Computed values

According to DFT (PBE), LaB3O6 [C2/c] (no spin) has a computed lowest direct bandgap of 4.61 eV.

At the r2SCAN meta-GGA level, Mn$_3$Co intermetallic [#71] shows an E$_{form}$ of -0.1 eV per atom.

According to r2SCAN meta-GGA, CsAgBr3 [I4/mmm] has an average volume per atom of 32 Å³ per atom.

According to r2SCAN+U, SrFeSi2O6 [I4/m] has a net magnetic moment μ of 0.0 μB/atom.

According to r2SCAN meta-GGA, the lithium platinum arsenide LiPtAs [#63] has an average volume per atom of 17 Å³ per atom.

At the r2SCAN meta-GGA level, Sr5Mn2Sn2Te3 [I4/mmm] shows an average volume per atom of 33 Å³ per atom.

According to r2SCAN meta-GGA, the yttrium beryllium carbide YBeC [#194] has an average volume per atom of 12 Å³ per atom.

At the r2SCAN+rVV10 level, Ca$_2$Yb$_2$Sb$_2$O [#139] shows a rigidity modulus of 39.7 GPa and a modulus of elasticity of 97.2 GPa.

According to r2SCAN+U, the cesium nickel oxide Cs$_4$Ni$_3$O$_7$ [#5] (remark: the magnetic order is undecided) has a net magnetic moment μ of 0.1 μB/atom.

At the DFT (PBE) level, the gadolinium rhodium boride GdRh$_3$B$_2$ [#191] shows a net magnetic moment μ of 1.2 μB/atom. In the lab, it shows a saturation moment per atom of 1.283 μB.

According to HSE06 hybrid DFT, the samarium iron thorium oxide Sm$_3$Fe$_4$ThO$_{12}$ [#146] has a density of 7.63 g/cm^3 and an energy above the lowest-energy combination of other phases of 82 meV/atom.

According to r2SCAN meta-GGA, arsenic(III) sulfide (As$_2$S$_3$) [#213] has an E$_{form}$ of -0.1 eV per atom. Experimentally, As2S3 (orpiment, P21/c) has a formation enthalpy of -83 kJ/mol (single crystal, 298 K).